## dhcp cobalt (0001) surface, film thickness 6.0 Å
PBEsol results
net magnetization: 1.62 Bohr magnetons per atom

## rock-salt nickel oxide (001) surface, film thickness 8.4 Å
revPBE results
remark: not the ground state; doubtful
net magnetization: 0.91 Bohr magnetons per atom

## CsCl-type SiCo (110) surface, film thickness 5.9 Å
PBE results
net magnetization: 0.01 Bohr magnetons per atom

## H4MnO2BrCl (space group Cm)
RPBE results
net magnetization: 0.56 Bohr magnetons per atom

## NiPd (space group R-3m), (11-20) surface, 6.7 Å film
PBE results
net magnetization: 0.52 Bohr magnetons per atom

## CoFe (space group Cmmm), (010) surface, 10.0 Å film
PBEsol results
net magnetization: 2.21 Bohr magnetons per atom

## SnMn3 (0001) surface (space group P63/mmc), film thickness 4.3 Å
PBE results
net magnetization: 2.48 Bohr magnetons per atom

## FeNi3, slab model of the (111) surface, thickness ≈ 10 Å, Pt substituted for the outermost Ni
PBE results
remark: doubtful
net magnetization: 1.13 Bohr magnetons per atom

## hematite (ferric oxide)
LDA results
remark: doubtful: the cells may be in different spin or electronic states, so their differences needn't come from the stated change
net magnetization: 1.34 Bohr magnetons per atom
experiment: saturation moment per atom 0.002 μB (α (hematite), in a saturating field, along perpendicular to [111], weak ferromagnetic moment of canted antiferromagnet)

## NiPt2Co (space group Pmmm)
PBE results
net magnetization: 0.81 Bohr magnetons per atom

## V2TiHfO8 (space group P1)
WC results
remark: doubtful
net magnetization: 0.17 Bohr magnetons per atom

## NiFe (space group Pmma)
r²SCAN results
net magnetization: 1.81 Bohr magnetons per atom
experiment: Fe0.5Ni0.5 (alloy, Fm-3m): saturation moment per atom 1.56 μB (single crystal, 300 K, disordered, volume magnetization)

## ordered Fe2Sb0.5As0.5 (space group P4mm)
PBEsol results
net magnetization: 1.16 Bohr magnetons per atom

## VTiO4 (100) surface (space group Cmmm), film thickness 9.7 Å
PBE results
net magnetization: 0.17 Bohr magnetons per atom

## NiCo2Cl5Br (space group Cm)
r2SCAN0 results
net magnetization: 0.89 Bohr magnetons per atom

## Fe2NiO3, (001) film, about 13 Å thick, with Cu for the outermost Fe
PBE results
net magnetization: 1.08 Bohr magnetons per atom

## SnCo2V (space group Fm-3m)
LDA results
net magnetization: 0.65 Bohr magnetons per atom
experiment: saturation moment per atom 0.3 μB (L2_1)

## PtMnSb, slab model of the (110) surface, thickness ≈ 11 Å, Re substituted for the outermost Mn
PBE results
net magnetization: 1.06 Bohr magnetons per atom

## NbTiO4 (space group I-4m2)
r2SCAN+rVV10 results
net magnetization: 0.12 Bohr magnetons per atom

## iron palladium (space group P63/mmc)
PBEsol results
net magnetization: 1.59 Bohr magnetons per atom
experiment: Fe0.5Pd0.5 (alloy, Fm-3m): saturation moment per atom 1.604 μB

## HfTiCrN3 (space group Imm2)
HSE03 results
net magnetization: 0.43 Bohr magnetons per atom

## PrHg2 (space group P6/mmm), (11-20) surface, 5.1 Å film
PBE results
remark: not the ground state
net magnetization: 1.07 Bohr magnetons per atom

## MnCoNi2 (space group Pmmm), (110) surface, 7.9 Å film
LDA results
remark: not the ground state; doubtful
net magnetization: 1.04 Bohr magnetons per atom

## CrMoSi2 (space group P21)
PBE results
net magnetization: 0.26 Bohr magnetons per atom

## NiRbKO2 (space group Cmcm)
r²SCAN results
net magnetization: 0.40 Bohr magnetons per atom

## B-phase vanadium dioxide (100) surface, film thickness 11.5 Å
PBEsol results
net magnetization: 0.33 Bohr magnetons per atom

## Cu4Co, slab model of the (100) surface, ≈7-Å-thick layer, film plane {211} in the underlying cubic frame, outermost Cu exchanged for Al
PBEsol results
net magnetization: 0.22 Bohr magnetons per atom

## AlCuCo (110) surface (space group F-43m), film thickness 9.7 Å
LDA results
net magnetization: 0.04 Bohr magnetons per atom

## WCo (space group P-6m2), (11-20) surface, 6.7 Å film
PBEsol results
net magnetization: 0.23 Bohr magnetons per atom

## PdCoMn2 (110) surface (space group P4/mmm), film thickness 6.2 Å
r²SCAN results
net magnetization: 2.44 Bohr magnetons per atom

## Cu2Sb-type manganese aluminum germanide (100) surface (space group P4/nmm), film thickness 7.7 Å
LDA results
net magnetization: 0.85 Bohr magnetons per atom

## NiCo4Fe5 (110) surface (space group P4/mmm), film thickness 7.9 Å
WC results
net magnetization: 2.16 Bohr magnetons per atom